Computed values

ScGaAlN3 [I4mm]; DFT-r2SCAN; lattice constant a 3.056 Å; lattice parameter c 12.65 Å; density ρ 5.165 g cm⁻³; mean nearest-neighbor separation 2.029 Å; shortest center-to-vertex distance in the Sc coordination polyhedron 2.162 Å; longest center-to-vertex distance in the Sc coordination polyhedron 2.206 Å
Ba4Pt2ZnCuSb4 [Imm2], -3% axial strain along [001] at fixed cross-section; DFT-PBEsol; DOS within ~0.4 eV of EF 0.293 states/eV per atom; elastic strain energy 10.13 meV/atom; stress along the uniaxial loading direction (positive for tension) -3.876 GPa
BaIn2Se2Te2 [Cccm]; vdW-DF3-opt1 (remark: doubtful); electron band mass 0.31 m_e
Ti4N3 [Cmmm], [010] axis strained uniaxially by -0.75%; DFT-HSE06; calculated energy gap 0.00 eV
HfW2VC4 [P4/mmm]; PET-MAD-S 1.6 (machine-learned potential); G_VRH 143.7 GPa; E_VRH 370.6 GPa; second-order elastic constant C11 628.8 GPa; second-order elastic constant C12 123.7 GPa; second-order elastic constant C13 117.6 GPa; second-order elastic constant C33 661.3 GPa
GaSbNP [P3m1], lattice fixed to that of GaAlNP; DFT-r2SCAN; lowest zone-center optical phonon frequency (negative if imaginary) 15.66 cm⁻¹
SO2 [P21], under an applied pressure of 1.5 GPa; rVV10 (remark: without LO-TO splitting); maximum zone-center phonon frequency (no LO-TO splitting) 1216 cm⁻¹ [experiment: SO2 (Aea2) at ambient pressure: highest zone-centre phonon = 1322 cm⁻¹ (infrared absorption)]
Hf2SnAs3 [P-4m2]; DFT-HSE06 (remark: doubtful: it includes the strain energy of another functional's geometry); formation enthalpy -0.69 eV/atom
Tl2In3Br3I2 [C2/m]; DFT-PBEsol; V/N 36.7 Å3/atom
Pd2AgGa2 [P-3m1]; PBEsol+SOC; DOS within ~0.2 eV of EF 0.359 states/eV per atom
NbPt [P4/mmm]; DFT-r2SCAN; lowest zone-center optical phonon frequency (negative if imaginary) 138.7 cm⁻¹
Zn9Li [P4/mmm]; MACE-MPA-0 (machine-learned potential); lowest zone-center optical phonon frequency (negative if imaginary) 21.25 cm⁻¹
Cd2HgZnTe4 [Pmm2]; DFT-PBEsol; incompressibility 43 GPa
YAgF4 [P4/mmm], lattice fixed to that of LaAgF4; DFT-PBEsol; calculated energy gap 2.49 eV
WCuAl [Fmmm]; SevenNet-0 (machine-learned potential) (remark: doubtful: it relaxed to a cell whose proportions differ from the given one's by over 8%); incompressibility 191 GPa
HfS2 [Fd-3m]; PET-OMAD-S (machine-learned potential); incompressibility 45 GPa [experiment: HfS2 (P-3m1): bulk modulus = 31.9 GPa]
FrCs2I3F6 [C2/m]; DFT-HSE06; calculated Eg^dir 4.247 eV
CsCaP [P4/nmm], -1% (001) biaxial strain; DFT-PBEsol; V/N 33.0 Å3/atom
Ba2InPO6 [Fm-3m], lattice fixed to that of Ba2InSbO6; DFT-PBEsol (remark: without LO-TO splitting); maximum zone-center phonon frequency (no LO-TO splitting) 574 cm⁻¹
AgTlSe [Pnma], -2.4% (010) biaxial strain; DFT-r2SCAN (remark: without LO-TO splitting); maximum zone-center phonon frequency (no LO-TO splitting) 159 cm⁻¹
MgHg2Te3 [Cmc21]; WC; incompressibility 42 GPa
ordered GaP0.4As0.6 [I-4m2]; GFN1-xTB (tight binding); V/N 23.4 Å3/atom
Sr2Y2NaAgSe6 [Amm2]; DFT-HSE06; V/N 26.3 Å3/atom
ordered SnP0.5As0.5 [R3m]; PET-MAD-S 1.6+D3(BJ) (machine-learned potential); second-order elastic constant C11 74.72 GPa; second-order elastic constant C12 23.93 GPa; second-order elastic constant C13 3.11 GPa; second-order elastic constant C33 29.61 GPa; second-order elastic constant C44 -1.90 GPa